Computed values

r2SCAN+D3(BJ) predicts that AlBNP (R3m) has a cell volume per atom of 11.3 A^3/atom.

LDA gives AlB2-type YB<sub>2</sub> a cell volume per atom of 11.5 A^3/atom. When it is measured, the volume is 12.12 Å³/atom (diffraction).

GFN1-xTB (tight binding) gives Ge1 Si3 (No. 42) (uniaxial strain ε = +1% along [100]) a cell volume per atom of 23.8 A^3/atom.

PBEsol gives TiCd (P4/nmm) a cell volume per atom of 18.2 A^3/atom. Experiment gives TiCd (P4/nmm) a volume of 18.88 Å³/atom (diffraction).

PET-OMAD-S (machine-learned potential) gives Cd1 Hg3 S4 (No. 215) a cell volume per atom of 25.2 A^3/atom.

PBE predicts that Ca2 N2 Zn1 (No. 139) has a cell volume per atom of 16.3 A^3/atom. Experimentally, it has a volume of 16.26 Å³/atom (diffraction).

PBEsol predicts that B2 Nb1 Ta1 (No. 123) has a cell volume per atom of 11.9 A^3/atom.

PBE gives O3 S1 Zn4 (No. 215) a cell volume per atom of 14.0 A^3/atom.

MS2 predicts that HgF2 (Fm-3m) has a cell volume per atom of 14.3 A^3/atom. Experimentally, it has a volume of 14.17 Å³/atom (diffraction).

LAK predicts that K1 S3 Ta1 (No. 221) has a cell volume per atom of 23.2 A^3/atom.

r2SCAN predicts that shandite Ni<sub>3</sub>Sn<sub>2</sub>S<sub>2</sub> (+1.5% biaxial strain parallel to (0001)) has a cell volume per atom of 16.6 A^3/atom. As measured, unstrained Ni3Sn2S2 (R-3m) has a volume of 16.19 Å³/atom (diffraction).

PET-MAD-S 1.6 (machine-learned potential) predicts that rock-salt NbC (No. 225) (under 6 GPa pressure) has a cell volume per atom of 11.1 A^3/atom. In the lab, NbC (Fm-3m) at ambient pressure shows a volume of 11.16 Å³/atom (diffraction).

GFN1-xTB (tight binding) predicts that BN (Fmm2) has a cell volume per atom of 9.3 A^3/atom. Measurements on BN (F-43m) find a volume of 5.91 Å³/atom (diffraction).

PBEsol predicts that RbCl (R-3m) has a cell volume per atom of 29.4 A^3/atom. In experiments on RbCl (Fm-3m), the volume is 35.60 Å³/atom (diffraction).

LDA predicts that A15 Mo<sub>3</sub>Ir has a cell volume per atom of 14.8 A^3/atom.

PBE predicts that C1 Mo1 N2 Nb2 (No. 156) has a cell volume per atom of 10.7 A^3/atom.